Compound & Space group & Case & Functional & Volume [Å^3/atom] & lab value \\
\hline
Al12Hf & Fm-3m & - & r²SCAN & 24 & - \\
Sn3Cu5Ni4 & P3m1 & - & r²SCAN & 13 & - \\
Ga3In4As6Sb & R3m & - & r²SCAN & 27 & - \\
TaVS4 & P-1 & - & GGA-PBEsol & 17 & - \\
Kr (krypton) & Im-3m & at p = 4 GPa & rVV10 & 32 & - \\
Hg2Cd2Se3Te & P3m1 & - & PET-MAD-S 1.6 (machine-learned potential) & 31 & - \\
CsGaCdCl6 & P312 & - & HSE & 33 & - \\
NbSe2 & Pa-3 & - & LDA & 21 & NbSe2 (P-6m2): volume 22.24 Å³/atom (diffraction) \\